First-principles data

* Li₂SrSiO₄ (lithium strontium orthosilicate) in P3₁21, trigonal: r²SCAN+rVV10 E_form -2.94 eV atom⁻¹
* Cd₅STe₄ in Imm2, orthorhombic: r²SCAN+rVV10 volume per atom 32.4 A^3/atom
* AgSn₄(111) surface in Ccce, orthorhombic: r2SCAN vacuum work function 4.25 eV
* monoclinic rubidium tantalate: r2SCAN volume per atom 16.7 A^3/atom; vs experiment: volume = 16.53 Å³/atom (diffraction)
* As₂K₂Si in Ibam, orthorhombic: r²SCAN+rVV10 calculated minimum direct band gap 1.61 eV
* InSbSe(101) surface in Pnma, orthorhombic: r²SCAN+rVV10 specific surface energy 0.48 J/m²
* FeGe₃La(100) surface in I4mm, tetragonal: r2SCAN specific surface energy 0.96 J/m²
* Mn₆RhRu in P4/mmm, tetragonal: r2SCAN volume per atom 14.0 A^3/atom
* Na2MgTl in P63/mmc: r2SCAN volume per atom 28.6 A^3/atom
* Cd₂HgS₃ in Cc, monoclinic: HSE06 calculated electronic band gap 1.52 eV
* Sr3Au8Sn3 in Pnnm: r2SCAN density ρ 11.16 g/cm3, decomposition energy (negative if stable) -5 meV/atom, crystal binding energy relative to isolated atoms 3.64 eV atom⁻¹, N(EF) 0.30 per eV per atom
* InSbTe₂ in R3m, rhombohedral: r2SCAN E_form -0.17 eV atom⁻¹
* ilmenite O₃SnTi: strained cells' stresses (r²SCAN+rVV10) longitudinal modulus CL as entered in AMSET 84 GPa
* HfN₄Sc₄ in I4/m, tetragonal: r2SCAN E_form -1.90 eV atom⁻¹
* Pd₃SrZn₂ in P6/mmm, hexagonal: r2SCAN net transport spin polarization along the majority-spin direction 0.00 %, ħω_p (minimum over directions) 3.58 eV, free-carrier plasma frequency along the direction where it is highest 7.52 eV, electron mean free path–resistivity product λρ_0 15.8 10⁻¹⁶ Ω m², minimum ρλ over the transport axes 8.6 10⁻¹⁶ Ω m², ρλ along the worst axis 27.2 10⁻¹⁶ Ω m²
* As₂TiZr in P6₃mc, hexagonal: r2SCAN volume per atom 18.9 A^3/atom
* Sc5S7 in C2/m, (31-1) surface: r2SCAN specific surface energy 0.64 J/m²
* FeZn(100) surface in P4/mmm, tetragonal: r2SCAN vacuum work function 4.24 eV
* BrMo₃Te₃ in R3̄, rhombohedral: r²SCAN+rVV10 MFP below which phonons contribute 50% of κ_lat at 300 K (r²SCAN, BTE) 120.8 nm, 4-phonon to total scattering rate ratio for heat-carrying modes (phonon BTE, r2SCAN, 300 K) 3.4 %
* Nb₂Si in I4/mcm, tetragonal: r2SCAN lowest mode Grüneisen parameter among Γ-point phonons above 50 cm⁻¹ 1.10, Grüneisen parameter γ of the highest Γ-point mode 1.46, pressure derivative of the highest zone-centre vibrational frequency 3.07 cm⁻¹ per GPa, highest Γ-point phonon frequency without LO–TO splitting 420 1/cm, pressure slope dν/dP of the highest-wavenumber Raman band 2.81 cm⁻¹ per GPa, hydrostatic bulk modulus 200 GPa
* F₆HgNa₃ in R3, rhombohedral: vdW-DF-cx E_form -2.14 eV atom⁻¹
* Na2PtC2 in P-3m1: r²SCAN+rVV10 modulus of elasticity in shear 26 GPa, Young's modulus 68 GPa
* Nd₂O₁₁Te₄ in C2/c, monoclinic: HSE06 (remark: 4f moments left out) net spin moment 0.00 μ_B/atom
* Hg₅STe₄ in R3m, rhombohedral: HSEsol volume per atom 32.1 A^3/atom
* AlSiCN in Pmn21: HSE06 E_form -0.84 eV atom⁻¹
* Y3FeGe3 in C2/m: r2SCAN density ρ 6.07 g/cm3, decomposition energy (negative if stable) 38 meV/atom, crystal binding energy relative to isolated atoms 4.89 eV atom⁻¹, N(EF) 0.42 per eV per atom
* Sr₁₂Al₁₄O₃₃ (S12A7) in I4̄, tetragonal: r²SCAN0 volume per atom 15.6 A^3/atom
* Al₂Ca₂O₉Sn₂ in Pbcn, orthorhombic: r2SCAN volume per atom 12.3 A^3/atom; vs experiment: volume = 12.25 Å³/atom (293 K, diffraction)
* Ti9SnO20 in C2/m: Boltzmann equation in r²SCAN average relative linewidth ⟨Γ/ω⟩ at 300 K from the r2SCAN phonon Boltzmann equation 16.43 %
* MgBe2Se3 in Cc: r²SCAN+rVV10 highest principal lattice thermal conductivity (LTC) at 300 K from an r2SCAN phonon BTE calculation 20.19 W m⁻¹ K⁻¹
* Pt5GaP in P4/mmm, (113) surface: r2SCAN vacuum work function 5.39 eV
* Cl₄LiV in P2/c, monoclinic: HSE06 calculated electronic band gap 2.59 eV